Calculated properties

Sc2Ru3In (No. 164) by Meep, on r²SCAN => wire-grid extinction ratio at 365 nm 39.6 dB, wire-grid transmittance at 365 nm 62 %
HgSi2O5 (No. 14) by r²SCAN => magnetic moment 0.00 μB/atom
FeZn3 (No. 166) by r²SCAN => volume 13.2 Å³/atom
calcium peroxide (No. 64) by r²SCAN => magnetic moment 0.00 μB/atom
ordered Ge0.5Si0.5 (No. 62) by r²SCAN+rVV10 => bulk modulus 87 GPa
Te4S (No. 154), temperature: 300 by derived from AMSET without the carriers' screening of phonons (r²SCAN's bands fitted to HSE06's, with spin-orbit coupling), and from the phonons' Boltzmann equation (r²SCAN+rVV10) => peak figure of merit with electrons at 300 K for the calculated lattice 0.38
Zr4Ti4Re (No. 146), spin-orbit: if heavy by Eliashberg theory (on r²SCAN's linear response, with PBEsol's spin-orbit correction) => superconducting temperature by isotropic Eliashberg theory 7.0 K, superconducting temperature by anisotropic Eliashberg theory in r2SCAN, with any correction for spin-orbit coupling 6.9 K, electron-phonon coupling λ 0.88, logarithmic mean energy of the phonons that couple in r2SCAN, with any correction for spin-orbit coupling 13.7 meV, Sommerfeld coefficient γ in r2SCAN, with any correction for spin-orbit coupling 41.52 mJ/(mol K²), London penetration depth without defects in r2SCAN, with any correction for spin-orbit coupling 109 nm
1T-SnSe2 (P-3m1), temperature: 300 by r²SCAN+rVV10 => lattice thermal conductivity along c at 300 K by the Boltzmann equation in r2SCAN 1.53 W/(m K) [lab value: thermal conductivity = 0.9 W/(m K) (single crystal, along c, 300 K, laser flash)]
Ga9As8N (P1) by HSE06 => complexity factor of the electrons in HSE06 0.9, electron mass in HSE06, in the lightest direction 0.07 mₑ, electron mass in HSE06, in the heaviest direction 0.08 mₑ, least vertical distance from the electrons' band to the next, near its edge, in HSE06 1.1 eV, assured complexity factor of the electrons in HSE06 0.9, assured density-of-states mass of the electrons in HSE06 0.07 mₑ
Tb4As3 (No. 220) by r²SCAN+rVV10 => density 8.76 g/cm³, energy above competing phases 83 meV/atom, states at Fermi level 0.91 per eV per atom
TaW (No. 227) by Eliashberg theory (on r²SCAN's linear response, with PBEsol's spin-orbit correction) => product of λ and the phonons' mean square energy in r2SCAN, with any correction for spin-orbit coupling 121 meV², logarithmic mean energy of the phonons that couple 14.9 meV
BeZn2GeP2Se2 (P-4m2) by r²SCAN, Reuss's bound at 300 K => Reuss bulk modulus at 300 K by r2SCAN 75.5 GPa
Cs3Nb3MoTe8 (P63/mmc) by r²SCAN+rVV10 => formation energy -0.71 eV/atom
MgAl4Te7 (No. 44) by HSEsol => theoretical band gap 1.57 eV
Lu3BiMo2O12 (No. 13), temperature: 300 by HSE06 => lattice thermal conductivity along c at 300 K by the Boltzmann equation in HSE06 2.34 W/(m K)
LiFe2GaRh2O8 (No. 19), (001) surface by r²SCAN+U => surface energy 1.56 J/m2
LuBi (P-6m2) by r²SCAN's bands fitted to HSE06's (with spin-orbit coupling) => band gap of the bands used, in HSE06 with spin-orbit coupling, negative for an overlap -0.22 eV
YNbCo2Sb2 (No. 115) by r²SCAN => magnetic moment 0.00 μB/atom
pyrochlore lutetium stannate by HSE06 => theoretical least direct gap 4.46 eV, theoretical band gap with spin-orbit coupling 4.44 eV, density 8.50 g/cm³, energy above competing phases -21 meV/atom
CuMg4O5 (I4/m) by r²SCAN+U+rVV10 => volume 9.3 Å³/atom
Hg3Tl4Pb (Im-3m) by r²SCAN, intrinsic part, bands filled at 300 K => spin Hall conductivity in r2SCAN -121 ħ/e S/cm, spin Hall conductivity in r2SCAN with the spin along its own flow 0 ħ/e S/cm
LiCaMg4Pd (No. 63) by GGA-PBEsol => density 2.70 g/cm³, energy above competing phases 28 meV/atom, states at Fermi level 0.54 per eV per atom
BaAc2ZnTe5 (No. 140), temperature: 900, bands: hse06, carriers: electrons, doping: 19 by strained cells' stresses (r²SCAN) => longitudinal modulus, as AMSET was given it 65 GPa
HgCd7Te8 (F-43m) by AMSET without the carriers' screening of phonons (r²SCAN's bands fitted to HSE06's, with spin-orbit coupling) => mobility of holes at 600 K by AMSET 22 cm²/(V s), peak power factor with holes at 600 K by AMSET 10.5 μW/(cm K²), Seebeck coefficient with 10¹⁹ holes per cm³ at 600 K by AMSET 368 μV/K, peak figure of merit with holes at 600 K for an assumed lattice 0.44, mobility of holes at 600 K by AMSET along the second-best axis 22 cm²/(V s), rate at which polar phonons scatter holes in the pure crystal at 600 K 135.7 per ps
beryllium diphosphide (No. 88) by DD-r²SCANH => theoretical band gap 1.66 eV
NaBiSiS4 (No. 126) by r²SCAN => electronic permittivity 5.31, lowest optical vibration at Γ 7 cm⁻¹, highest vibration at Γ, with the longitudinal shift 538 cm⁻¹, lowest polar vibration 7 cm⁻¹
Sc4TiTaMo4C10 (No. 160) by r²SCAN => volume 11.0 Å³/atom
MgHfGa2 (No. 123), (111) surface by GGA-PBEsol => surface energy 1.21 J/m2
ZnBe2O3 (No. 44), temperature: 300 by Boltzmann equation in r²SCAN => mean lattice thermal conductivity in r2SCAN at 300 K 43.4 W/(m K), lattice thermal conductivity in its worst direction at 300 K by the Boltzmann equation in r2SCAN 36.96 W/(m K), ratio of the best direction's lattice thermal conductivity to the worst's at 300 K by the Boltzmann equation in r2SCAN 1.51, mean width of the phonons, as a share of their frequency, at 300 K by the Boltzmann equation in r2SCAN 0.71 %, share of the lattice thermal conductivity that is tunnelling between modes at 300 K by the Boltzmann equation in r2SCAN 0.64 %
TlTiO(AsO4) (No. 33) by HSE06 => theoretical least direct gap 4.15 eV
CaVO2 (No. 166), temperature: 300 by Boltzmann equation in r²SCAN (remark: without scattering by spins) => mean lattice thermal conductivity at 300 K by the Boltzmann equation in r2SCAN 30.49 W/(m K), lattice thermal conductivity in its worst direction at 300 K by the Boltzmann equation in r2SCAN 27.93 W/(m K), ratio of the best direction's lattice thermal conductivity to the worst's at 300 K by the Boltzmann equation in r2SCAN 1.14
Cu2Zn2Ga (No. 164), spin-orbit: if heavy by phonons alone in r²SCAN, at 300 K => phonon-limited resistivity at 300 K 6.44 μΩ cm, mean free path of electrons at 300 K in r2SCAN, with any correction for spin-orbit coupling 17.5 nm